When SbInF6 (No. 148) is calculated with r2SCAN, the formation energy from the elements is -2.58 eV atom⁻¹. When B1 cesium chloride is calculated with PBEsol, the low-frequency dielectric constant is 6.0. Experiment gives CsCl (phase not stated) a static permittivity of 7.2 (single crystal, low frequency). When Rh4NiCu5 (P3m1) is calculated with r2SCAN, the average volume per atom is 12.5 Å3/atom. We ran PET-OMat-S (machine-learned potential) on CoPd4Zn intermetallic (No. 123) and found that its Hill-averaged shear modulus G_H is 57.59 GPa, its modulus of elasticity (Hill average) is 153.6 GPa, its c11 is 236.9 GPa, its c12 is 86.40 GPa, its c13 is 135.9 GPa and its c33 is 192.9 GPa. We ran PBEsol on Co4Pd4Si3Ge (No. 107) (in the unit cell of Pd4Pt4Si3Ge) and found that its average DOS within approximately ±0.4 eV of the Fermi level is 1.059 states/eV per atom, its near-E_F spin polarization is -15.93 %, its c11 is 102.7 GPa, its c12 is 15.30 GPa, its c13 is 70.91 GPa and its c33 is 133.8 GPa. We ran HSE06 on NaAlTiSe4 (I-4) and found that its formation energy from the elements is -1.11 eV atom⁻¹. When the rubidium hafnium sulfide Rb4HfS4 (No. 121) is calculated with PBEsol, the average volume per atom is 44.0 Å3/atom. We ran r2SCAN on the platinum nickel sulfide PtNi3S6 (No. 148) (R-3 ordering, 50% unlike pairs) and found that its density is 6.038 g cm⁻³, its mean NN distance is 2.300 angstrom, its unit cell dimension a is 5.870 angstrom and its length of lattice vector c is 31.16 angstrom. We ran CAM-B3LYP on ScIn2BN4 (R3m) and found that its calculated energy band gap is 4.78 eV. We ran r2SCAN on calcium ferrite-type CaAl2O4 (No. 62) (external pressure of 16 GPa) and found that its unit cell dimension a is 8.695 angstrom, its cell parameter along the b axis is 2.807 angstrom, its length of lattice vector c is 10.10 angstrom, its density is 4.256 g cm⁻³, its mean NN distance is 1.934 angstrom and its minimum first-shell coordination distance d_min of O is 1.855 angstrom. In the lab, CaAl2O4 (Pnma) shows a = 8.92, b = 2.871, c = 10.316 Å (powder, X-ray diffraction, on the paper's own axes). In the lab, CaAl2O4 (orthorhombic) at ambient pressure shows a density of 2.98 g/cm³ (single crystal). We ran HSE06+D3 on C4Cl6 (No. 12) and found that its distance from chlorine to the furthest atom in its first coordination sphere is 1.769 angstrom. When CaAg6Sn2 intermetallic (No. 123) is calculated with r2SCAN-L, the formation energy from the elements is -0.12 eV atom⁻¹.